When Cs2CdZnF6 (space group Fm-3m) is calculated with GAM, the volume per atom is 17.5 Å^3/atom.
When MgGa4O7 (space group C2/c) (at 6 GPa) is calculated with r²SCAN+D3(BJ)-ATM, the mean clamped-ion dielectric constant is 3.210 and the polarization-averaged long-wavelength refractive index is 1.792.
We ran r2SCAN on Nb3V2Cr (space group Cmmm) (+3.6% biaxial (001) strain at constant perpendicular cell length) (remark: without LO-TO splitting) and found that its ω_max(Γ) is 239 cm-1.
When MoVTe4 (space group P-6m2) is calculated with LDA (remark: doubtful: it includes the strain energy of another functional's geometry), the heat of formation is -0.28 eV per atom.
When TiOs2Pb (space group Fm-3m) is calculated with HSE06, the G_Hill is 117.8 GPa, the Young's modulus E in the Hill approximation is 304.9 GPa, the stiffness matrix element C11 is 394.2 GPa, the stiffness matrix element C12 is 174.0 GPa, the stiffness matrix element C44 is 123.1 GPa and the Poisson's ratio (Hill) is 0.295.
When AlB2As2Sb (space group P3m1) is calculated with HSE06, the unit-cell edge length a is 6.393 angstrom, the b is 3.691 angstrom, the cell parameter along the c axis is 9.216 angstrom, the D_calc is 4.890 g/cm3, the mean distance to the closest neighbouring atom is 2.204 angstrom and the mean nearest-neighbor distance d_NN(As) is 2.153 angstrom.
We ran PBEsol+DMFT on Sc2IrPd (space group Cmmm) and found that its largest long-lived d-shell local moment in the paramagnetic state is 0.013 μ_B, its largest equal-time local magnetic moment of any d shell is 0.739 μ_B and its quasiparticle mass renormalisation is 1.004.
We ran rVV10 on SiBr3 (space group R-3) (at 4 GPa) (remark: without LO-TO splitting) and found that its ω_max(Γ) is 561 cm-1.
When RbCsMgBrCl3 (space group I4mm) (+2% biaxial strain in the (001) plane) is calculated with PBEsol+D3(BJ)+SOC, the min. optical phonon freq. at Γ (imag. as negative) is 47.40 cm-1.
When Zn3S2Se (space group Cmc2_1) is calculated with SevenNet-l3i5 (machine-learned potential) (remark: without LO-TO splitting), the ω_max(Γ) is 296 cm-1.
When Ti3MoCuNi (space group I4/mmm) (ε_biax = -1% in the (110) plane) is calculated with PBEsol+DMFT, the largest long-lived d-shell local moment in the paramagnetic state is 0.292 μ_B, the largest equal-time local magnetic moment of any d shell is 1.730 μ_B and the quasiparticle mass renormalisation is 1.234.
When TaNi2 (space group Cmmm) is calculated with HSE06, the min. optical phonon freq. at Γ (imag. as negative) is 64.41 cm-1.
When CaBiO3 (space group R3) is calculated with N12, the volume per atom is 14.7 Å^3/atom.
We ran PBEsol on CsF3 (space group R-3m) and found that its volume per atom is 18.8 Å^3/atom.
We ran N12 on Cd3HgS2Te2 (space group P3m1) (+2% strain applied along the [0001] axis) (remark: without LO-TO splitting) and found that its ω_max(Γ) is 268 cm-1.
When In4As3P (space group Cm) is calculated with LDA, the volume per atom is 26.9 Å^3/atom.
We ran HSE06 on ZrGaAl2 (space group I4/mmm) and found that its volume per atom is 17.5 Å^3/atom.
When Y2PdNiAl4 (space group Amm2) is calculated with OFR2, the N(E) within ~0.2 eV of E_F is 0.426 states/eV per atom.
We ran r2SCAN on ordered Mg0.8Zn0.2O (space group I4/mmm) (at 3 GPa) and found that its unit-cell edge length a is 2.963 angstrom, its cell parameter along the c axis is 20.95 angstrom, its D_calc is 4.381 g/cm3, its mean distance to the closest neighbouring atom is 2.084 angstrom, its d_min(Zn–first shell) is 2.095 angstrom and its maximum first-shell bond length around zinc is 2.125 angstrom.
When VPt2 (space group Cmcm) is calculated with PBEsol, the D_calc is 17.16 g/cm3, the mean distance to the closest neighbouring atom is 2.659 angstrom, the unit-cell edge length a is 8.200 angstrom, the b is 4.713 angstrom, the cell parameter along the c axis is 4.418 angstrom and the mean bond length between the Pt site and its 12 nearest neighbours is 2.723 angstrom.
We ran MACE-MPA-0 (machine-learned potential) on cubic inverse perovskite Ca3GeO (at 2 GPa) and found that its volume per atom is 21.2 Å^3/atom. In the lab, Ca3GeO (Pm-3m) at ambient pressure shows a volume of 21.14 Å³/atom (diffraction).
When orthorhombic VIr (-1% strain applied along the [100] axis) is calculated with r2SCAN, the N(E) within ~0.2 eV of E_F is 0.480 states/eV per atom, the average Fermi velocity is 3.171 10⁵ m/s, the total energy per atom referenced to zero strain is 1.359 meV/atom and the longitudinal stress in uniaxial tension (+) or compression (−) is -3.443 GPa.
When CdTiN2 (space group R-3m) is calculated with WC, the harmonic average of the effective mass of holes over crystal directions is 0.359 m_e.
When zinc-blende GaSb (space group F-43m) (ε_biax = +2% in the (001) plane) is calculated with PET-OMat-S (machine-learned potential), the total energy per atom referenced to zero strain is 5.348 meV/atom and the mean in-plane stress σ_∥ (positive = tensile) is 1.357 GPa.
When EuMn2As2 (space group P-3m1) is calculated with HSE12s (remark: not the ground state), the net magnetic moment μ is 3.40 μ_B/atom.
We ran AK13 on Cs2SeI4 (space group I4/mmm) and found that its electron band mass is 1.27 m_e.
When Ag3Cd2BiO6 (space group C2/m) (ε_biax = -1% in the (010) plane) is calculated with PBEsol, the N(E) within ~0.4 eV of E_F is 0.239 states/eV per atom, the total energy per atom referenced to zero strain is 1.986 meV/atom and the mean in-plane stress σ_∥ (positive = tensile) is -2.063 GPa.
When Sn3PO4F3 (space group R3) is calculated with PBEsol, the ε_s is 17.0.
When wolframite NiWO4 (ε_biax = +1% in the (001) plane) is calculated with PBEsol0 (remark: not the ground state), the net magnetic moment μ is 0.33 μ_B/atom.
We ran HSE06 on W3N (space group P6_322) and found that its N(E) within ~0.2 eV of E_F is 0.392 states/eV per atom.
We ran PBEsol on HfZrMoAu (space group F-43m) and found that its stiffness matrix element C44 is 71.68 GPa, its Drude plasma energy ħω_p averaged over directions is 5.002 eV, its orientationally averaged ρλ figure of merit is 9.458 10⁻¹⁶ Ω m², its Poisson's ratio (Hill) is 0.353, its polycrystalline longitudinal sound velocity is 4.351 km/s and its transverse sound velocity v_t of the polycrystalline aggregate is 2.075 km/s.
When TiNi4Ga (space group Cmmm) is calculated with LDA, the heat of formation is -0.33 eV per atom.